Computed values

tetragonal GdIr2Ga2 (I4/mmm, tetragonal), uniaxial [001] strain of +2% by PET-OMat-S (machine-learned potential) (remark: without LO-TO splitting) → highest-frequency Γ mode without LO–TO splitting 255 cm^-1
D019 Fe3Sn, -1.2% biaxial strain parallel to (0001) by MACE-MPA-0 (machine-learned potential) (remark: without LO-TO splitting) → highest-frequency Γ mode without LO–TO splitting 195 cm^-1
tetragonal LaHg3Al (I4mm, tetragonal) by DFT (PBEsol) (remark: without LO-TO splitting) → highest-frequency Γ mode without LO–TO splitting 308 cm^-1
2H-NbS2 (P63/mmc, hexagonal), -1.2% biaxial strain parallel to (0001) by rVV10 (remark: without LO-TO splitting) → highest-frequency Γ mode without LO–TO splitting 396 cm^-1 [experimental value: unstrained NbS2 (3-layer polytype, R3m): highest zone-centre phonon 450 cm⁻¹ (Raman spectroscopy)]
CdMgSTe (Pmm2) by DFT (PBEsol) (remark: without LO-TO splitting) → highest-frequency Γ mode without LO–TO splitting 320 cm^-1
tetragonal VAgAl2 (P4/mmm, tetragonal) by HSE06 hybrid DFT (remark: without LO-TO splitting) → highest-frequency Γ mode without LO–TO splitting 345 cm^-1
orthorhombic La2ScSi2 (Immm, orthorhombic) by HSE06 hybrid DFT (remark: without LO-TO splitting) → highest-frequency Γ mode without LO–TO splitting 292 cm^-1
VWCN (Pmn21) by PET-OMAD-S (machine-learned potential) (remark: without LO-TO splitting) → highest-frequency Γ mode without LO–TO splitting 794 cm^-1
Y2TeH4 (R-3m) by DFT (PBEsol) (remark: without LO-TO splitting) → highest-frequency Γ mode without LO–TO splitting 1149 cm^-1
rhombohedral Ag2SnGeBr6 (R3, rhombohedral), uniaxial [0001] strain of -4.5% by DFT (PBEsol) (remark: without LO-TO splitting) → highest-frequency Γ mode without LO–TO splitting 167 cm^-1
ferroelectric NaNO2, pressurized to 2.5 GPa by PBEsol+D3 (remark: without LO-TO splitting) → highest-frequency Γ mode without LO–TO splitting 1333 cm^-1 [experimental value: NaNO2 (ferroelectric, Imm2) at ambient pressure: highest zone-centre phonon 1320 cm⁻¹ (298 K, A1 internal mode nu1, only TO modes listed)]
orthorhombic Na3Li3TePo2 (Imm2, orthorhombic), uniaxial [001] strain of +0.75% by DFT (PBEsol) (remark: without LO-TO splitting) → highest-frequency Γ mode without LO–TO splitting 257 cm^-1
Zr3SiS (Cmcm) by MACE-MPA-0 (machine-learned potential) (remark: without LO-TO splitting) → highest-frequency Γ mode without LO–TO splitting 399 cm^-1
trigonal Ba3Au2Cu2As4 (P-3m1, trigonal) by MACE-MPA-0 (machine-learned potential) (remark: without LO-TO splitting) → highest-frequency Γ mode without LO–TO splitting 192 cm^-1
trigonal TiGe2O6 (P-31m, trigonal), at the lattice parameters of TiSn2O6 by DFT-LDA (remark: without LO-TO splitting) → highest-frequency Γ mode without LO–TO splitting 590 cm^-1
Au2CuSn (R3m) by DFT (PBEsol) (remark: without LO-TO splitting) → highest-frequency Γ mode without LO–TO splitting 192 cm^-1
tetragonal RbNaCaH4 (I4mm, tetragonal) by r2SCAN meta-GGA (remark: without LO-TO splitting) → highest-frequency Γ mode without LO–TO splitting 1274 cm^-1
GaAl5As6 (P-4m2) by r2SCAN meta-GGA (remark: without LO-TO splitting) → highest-frequency Γ mode without LO–TO splitting 397 cm^-1
monoclinic Cr2GaC (C2/m, monoclinic) by HSE06 hybrid DFT (remark: doubtful; without LO-TO splitting) → highest-frequency Γ mode without LO–TO splitting 496 cm^-1
tetragonal Ga3B2As5 (I-4m2, tetragonal) by r2SCAN meta-GGA (remark: without LO-TO splitting) → highest-frequency Γ mode without LO–TO splitting 614 cm^-1
ZrCuIn (F-43m), on the lattice of ZrAuIn by r2SCAN meta-GGA (remark: without LO-TO splitting) → highest-frequency Γ mode without LO–TO splitting 170 cm^-1
orthorhombic MgCd2Te3 (Cmc21, orthorhombic) by DFT (PBEsol) (remark: without LO-TO splitting) → highest-frequency Γ mode without LO–TO splitting 246 cm^-1
cubic LiYAuGa (F-43m, cubic) by DFT (PBEsol) (remark: without LO-TO splitting) → highest-frequency Γ mode without LO–TO splitting 303 cm^-1
CdHg3Te4 (R3m) by r2SCAN meta-GGA (remark: without LO-TO splitting) → highest-frequency Γ mode without LO–TO splitting 146 cm^-1